Calculated properties

Q: What does EAM (force field) give for CoNi2Cu (I4/mmm) (remark: without LO-TO splitting)?
A: The highest phonon wavenumber at q = 0 (without LO–TO splitting) is 311 cm-1.

Task: estimate the r2SCAN meta-GGA result for CuH6IrK2 (P-3m1).
Answer: formation energy per atom -0.4 eV atom⁻¹

Experimentally, undoped CdO (Fm-3m) has a band gap of 0.84 eV (100 K, thermoreflectance).
Task: estimate the HSE06 hybrid DFT result for a neutral native Cd interstitial in cadmium(II) oxide (Pmmn) (24-atom supercell).
Answer: calculated largest energy gap near the Fermi level 0.449 eV and calculated HOMO-LUMO gap 0.000 eV

Task: estimate the r2SCAN meta-GGA result for the (101) surface of InRh5Ta4 (P4/mmm) (8.5 Å thick film).
Answer: average DOS within approximately ±0.2 eV of the Fermi level 0.782 states/eV per atom

Q: What does GGA-PBEsol give for the (100) surface of Cu3Ni4 (I4/mmm) (6.2 Å thick film)?
A: The net magnetization is 0.3 μB per atom.

Task: estimate the HSE06 hybrid DFT result for neutral Na on the Hf site (site 2 of 2) in BiHf2NaO6 (R3) (vs. pure elements, 40 atoms/cell) (remark: doubtful: two programs disagree under PBEsol).
Answer: formation enthalpy 10.9 eV

Task: estimate the HSE06 hybrid DFT result for the neutral H interstitial in AgBa2In4Zn3 (P-4m2) (vs. pure elements, 30 atoms/cell) (remark: doubtful: it includes the strain energy of another functional's geometry).
Answer: formation enthalpy 0.0 eV

Q: What does r2SCAN+rVV10 give for Cl substituting for F in SnFBr (P21/m) (1 in 12)?
A: The cell parameter a is 6.241 Å, the cell parameter along the b axis is 4.505 Å, the c-axis length is 6.325 Å, the average nearest-neighbor distance at the 5-coordinate dopant site is 2.818 Å and the volume change per atom is 3.259 %.

Task: estimate the r2SCAN meta-GGA result for Rh6NiAl5 (Cmmm).
Answer: net magnetization 0.1 μB per atom

Q: What does MS-B86bl give for a (110)-oriented film of AgMgY2 (approximately 10 Å thick, with Au on the outermost Ag sites)?
A: The average DOS within approximately ±0.2 eV of the Fermi level is 0.961 states/eV per atom.

Task: estimate the r2SCAN meta-GGA result for Sn3Ge5 (Cm).
Answer: average DOS within approximately ±0.4 eV of the Fermi level 0.070 states/eV per atom

Task: estimate the r2SCAN+SOC result for the (001) surface of C3Nb2Ti2 (C2/m) (15.8 Å thick film).
Answer: vacuum work function 3.4 eV

Q: What does r2SCAN meta-GGA give for substitutional La on the Y site in Al3IrY2 (P6_3/mmc) (substituted fraction x = 1/12)?
A: The average DOS within approximately ±0.4 eV of the Fermi level is 0.515 states/eV per atom.

Task: estimate the r2SCAN meta-GGA result for the (110) surface of At2Bi3LiO4 (Amm2) (5.9 Å thick film).
Answer: conduction band minimum below the vacuum level 3.2 eV

Task: estimate the HSE12s result for the (110) surface of Sc2ZnN (Cmcm) (9.3 Å film) (remark: doubtful: it includes the strain energy of another functional's geometry).
Answer: surface energy per unit area 1.8 J/m²

Q: What does r2SCAN meta-GGA give for In substituting for Ag (8-fold site) in Mg5Ag4Cu (P4/mmm) (1 in 16)?
A: The cell parameter a is 3.234 Å, the c-axis length is 16.87 Å, the average nearest-neighbor distance at the 8-coordinate dopant site is 2.965 Å and the volume change per atom is 1.039 %.